Tl2Ga2S3Te in Pm
functional: GGA-PBEsol
volume per atom: 24.2 Å3/atom

Hf₆O₂TiZr in P4/mmm
functional: HSE
electronic DOS in a window of about ±0.2 eV centered on the Fermi energy: 0.502 states/eV per atom

cadmium indium sulfide in R3m, in the unit cell of ZnIn₂S₄
functional: CAM-B3LYP
calculated bandgap energy: 3.40 eV
expt.: unstrained CdIn2S4 (spinel, Fd-3m): band gap = 2.28 eV (300 K, indirect, allowed, optical)

PtRuW₂ in P4/mmm
functional: HSE
volume per atom: 14.8 Å3/atom

Fe₂Mn₅Ni₇ in P4/mmm, biaxially strained by +2.4% in the (001) plane
functional: HSE
calculated bandgap energy: 0.00 eV

Au₃NaTe₄Zr in P4̄3m
functional: HSE
calculated bandgap energy: 1.44 eV

InTlF6 in R-3
functional: GGA-PBEsol
elastic stiffness coefficient c33: 53.06 GPa
elastic stiffness coefficient c44: 31.38 GPa
ν_H: 0.138
polycrystalline longitudinal elastic wave velocity v_l: 2.571 km s⁻¹
transverse wave speed c_T in a polycrystalline solid: 1.667 km s⁻¹
Debye temperature from elastic constants: 217.8 K

CoNiPtSi₃ in Pmm2
functional: PET-OMat-S (machine-learned potential)
remark: doubtful: it relaxed to a cell whose proportions differ from the given one's by over 8%
volume per atom: 13.8 Å3/atom

hafnium germanate in P4̄m2
functional: SevenNet-l3i5 (machine-learned potential)
lowest ω_opt(Γ) (< 0 if imaginary): -79.61 cm⁻¹

Al₃Pt₄Y₂Zn in P4̄m2
functional: GGA-PBEsol
formation energy per atom: -1.03 eV atom⁻¹

CuNi₃Pt₄ in P4/mmm, under uniaxial strain of +3% in the [001] direction, other dimensions fixed
functional: GGA-PBEsol
mean nearest-neighbour distance: 2.637 angstrom
smallest first-neighbour distance of platinum: 2.625 angstrom
longest Pt–neighbour distance in the first coordination sphere: 2.694 angstrom

As₂Rb₂SSc₂ in I4/mmm
functional: LAK
electronic DOS in a window of about ±0.2 eV centered on the Fermi energy: 0.221 states/eV per atom

Ag₄Sb in C2/m
functional: PET-MAD-S 1.6 (machine-learned potential)
formation energy per atom: 0.05 eV atom⁻¹

InSiTe₃, free-standing 2D crystal
functional: DFT-LDA
remark: doubtful
reciprocal of the direction-averaged inverse hole effective mass: 0.281 m_e

Ga₂O₈SbTa in Cmmm, pressurized to 12 GPa
functional: GGA-PBEsol
volume per atom: 10.4 Å3/atom

Cs2RbAsF6 in Fm-3m, -1.2% biaxial strain in the (110) plane
functional: HSE
calculated bandgap energy: 5.76 eV

C₆H₁₂As₂O₈ in P1̄
functional: r2SCAN+D3(BJ)
volume per atom: 10.9 Å3/atom

BInN₂ in P3m1
functional: DFT-LDA
electronic DOS in a window of about ±0.4 eV centered on the Fermi energy: 0.511 states/eV per atom

In₃SSe₂ in P3m1
functional: optB88-vdW
remark: doubtful: it includes the strain energy of another functional's geometry
formation energy per atom: -0.57 eV atom⁻¹

HgS₂Se₃Zn₄ in R3m
functional: GGA-PBEsol
calculated smallest direct gap: 0.743 eV

FeNi₂Pd₆ in Fmmm, biaxially strained by +2.4% in the (001) plane
functional: r²SCAN
magnetic moment: 0.78 Bohr magnetons per atom

cesium cobalt trichloride in P6₃/mmc
functional: r²SCAN
volume per atom: 27.2 Å3/atom
expt.: volume = 27.09 Å³/atom (diffraction)

InPd₇ in I4/mmm, pressurized to 5 GPa
functional: GGA-PBEsol
volume per atom: 14.7 Å3/atom

BFe₂Ta in Cmcm
functional: MACE-MPA-0 (machine-learned potential)
modulus of rigidity (Hill average): 135.4 GPa
Hill Young's modulus E_H: 344.4 GPa
frequency of the highest optical mode at Γ in the computed cell: 536.7 cm⁻¹
ν_H: 0.272
polycrystalline longitudinal elastic wave velocity v_l: 6.178 km s⁻¹
transverse wave speed c_T in a polycrystalline solid: 3.457 km s⁻¹